{"formula": "SnGeSi4O12", "sg": "C2, #5", "case": "at 2 gigapascals", "xc": "PBEsol", "theoretical smallest direct gap [eV]": 3.841}
{"formula": "Nb2Cu", "sg": "P4/mmm", "xc": "PBEsol", "θD from elastic constants [K]": 274.6}
{"formula": "HfCrCN", "sg": "P4/mmm, #123", "xc": "WC", "D(E) averaged from about 0.2 eV below to about 0.2 eV above EF [states/eV per atom]": 0.453, "average band velocity magnitude at EF [10⁵ m/s]": 3.965, "DOS spin polarization near EF [%]": 45.97, "maximum local spin moment [Bohr magnetons]": 2.237}
{"formula": "NbWMo2Se8", "sg": "Pmm2", "case": "-0.8% biaxial strain in the (010) plane", "xc": "GFN1-xTB (tight binding)", "V/N [Å³ per atom]": 18.7}
{"formula": "Al2LaYO6", "sg": "P-3m1, #164", "xc": "MACE-MPA-0+D3(BJ) (machine-learned potential)", "remark": "without LO-TO splitting", "highest optical phonon frequency at Γ [cm^-1]": 851}
{"formula": "Cu2FI", "sg": "Pmc21, #26", "xc": "PBE", "ΔHf [eV atom⁻¹]": -0.58}
{"formula": "PtMnSc", "sg": "Amm2, #38", "xc": "PBE", "lattice parameter a [angstrom]": 4.135, "lattice parameter b [angstrom]": 11.67, "lattice parameter c [angstrom]": 6.627}
{"formula": "MoTi", "sg": "Pm-3m, #221", "xc": "PET-OMat-S (machine-learned potential)", "V/N [Å³ per atom]": 15.8}
{"formula": "AlScN2", "sg": "P-4m2, #115", "xc": "PBEsol", "V/N [Å³ per atom]": 12.4}
{"formula": "WTeO6", "sg": "P4/mbm, #127", "xc": "PBEsol", "electron effective mass [m₀]": 0.44}
{"formula": "GaInPSb", "sg": "P2221, #17", "xc": "r²SCAN", "ΔHf [eV atom⁻¹]": -0.26}
{"formula": "β-Cu2P2O7", "sg": "C2/m", "case": "+1% biaxial strain in the (100) plane", "xc": "PBEsol", "remark": "not the ground state", "longest center-to-vertex distance in the Cu coordination polyhedron [angstrom]": 1.983, "out-of-plane strain normal to (100) [%]": -0.675}
{"formula": "ReNbS2Te2", "sg": "P-6m2, #187", "xc": "PBE+D3(BJ)", "V/N [Å³ per atom]": 19.8}
{"formula": "VTaSe5", "sg": "I4mm, #107", "case": "at 4.5 gigapascals", "xc": "PBEsol", "D(E) averaged from about 0.2 eV below to about 0.2 eV above EF [states/eV per atom]": 0.610}
{"formula": "SnPdAgAu", "sg": "P3m1, #156", "xc": "SevenNet-l3i5 (machine-learned potential)", "remark": "without LO-TO splitting", "highest optical phonon frequency at Γ [cm^-1]": 184}
{"formula": "Ir2RuSi6", "sg": "P-3m1, #164", "xc": "MACE-MPA-0 (machine-learned potential)", "ΔHf [eV atom⁻¹]": -0.44}
{"formula": "CuAg2Sb", "sg": "Pmm2, #25", "xc": "SevenNet-l3i5 (machine-learned potential)", "bulk modulus K [GPa]": 74}
{"formula": "NiFe2", "sg": "Fd-3m, #227", "xc": "PBE", "magnetic moment [μB per atom]": 1.66}
{"formula": "Hf2Si2SO7", "sg": "Cm, #8", "xc": "SCAN", "theoretical smallest direct gap [eV]": 4.159}
{"formula": "GaCu3Ni3Ta", "sg": "Pmmm, #47", "case": "at 12 gigapascals", "xc": "optB88-vdW", "theoretical band gap Eg [eV]": 0.00}
{"formula": "Mn2Na2AsSb", "sg": "P4mm, #99", "case": "uniaxially strained by +2.4% along [110]", "xc": "PBEsol", "magnetic moment [μB per atom]": 0.00}
{"formula": "Zr2As3PS12", "sg": "Pm", "xc": "r2SCAN+rVV10", "remark": "doubtful", "mh* (harmonic average over directions) [m₀]": 0.854}
{"formula": "HgCdSTe", "sg": "P3m1, #156", "xc": "r2SCAN+SOC", "V/N [Å³ per atom]": 30.3}
{"formula": "TiWSi2", "sg": "Pmc21, #26", "case": "+2% [001] uniaxial strain, lateral dimensions fixed", "xc": "rSCAN", "D(E) averaged from about 0.2 eV below to about 0.2 eV above EF [states/eV per atom]": 0.693}
{"formula": "HgLi3", "sg": "Pm-3m, #221", "case": "at the lattice parameters of Ag3Hg", "xc": "PBEsol", "bulk modulus K [GPa]": 24}
{"formula": "hexagonal TiBaO3", "sg": "P63/mmc, #194", "experiment": "a = 5.726, c = 13.97 Å (6-layer polytype, powder X-ray diffraction), density = 5.8 g/cm³ (hexagonal)", "xc": "PBE", "lattice parameter a [angstrom]": 5.775, "lattice parameter c [angstrom]": 14.07, "D_calc [g cm⁻³]": 5.718, "average nearest-neighbor distance [angstrom]": 2.159, "min. O–1NN distance [angstrom]": 1.972, "longest center-to-vertex distance in the O coordination polyhedron [angstrom]": 2.011}
{"formula": "Dy2O2Te", "sg": "I4/mmm", "case": "on the lattice of Ce2O2Te", "xc": "PBE", "average nearest-neighbor distance [angstrom]": 2.543, "average distance from the Dy site to its 4 nearest neighbors [angstrom]": 2.282}
{"formula": "monoclinic WO3", "sg": "P21/c", "case": "-1% uniaxial strain along [100]", "xc": "PBE", "applied uniaxial stress (σ > 0 for tension) [GPa]": -0.880}
{"formula": "InAlN2", "sg": "P-4m2, #115", "case": "at the lattice parameters of AlGaN2", "experiment": "Al0.5In0.5N (alloy, wurtzite, P63mc): optical gap = 2.56 eV (film, sputtered on sapphire, degenerate n-type 10^20-10^21 cm-3, Burstein-Moss shifted)", "xc": "PW91", "theoretical smallest direct gap [eV]": 1.724}
{"formula": "Cd5S4Se", "sg": "I4/mmm, #139", "xc": "PBE", "remark": "doubtful", "D(E) averaged from about 0.2 eV below to about 0.2 eV above EF [states/eV per atom]": 0.051}
{"formula": "Co9MoTa2", "sg": "R-3m, #166", "case": "uniaxially strained by +1.6% along [0001]", "xc": "PET-OMat-S (machine-learned potential)", "E(ε) − E(0) [meV/atom]": 3.414, "applied uniaxial stress (σ > 0 for tension) [GPa]": 5.675}
{"formula": "CrCdLiF6", "sg": "P-31c, #163", "xc": "PBE+U", "ΔHf [eV atom⁻¹]": -2.93}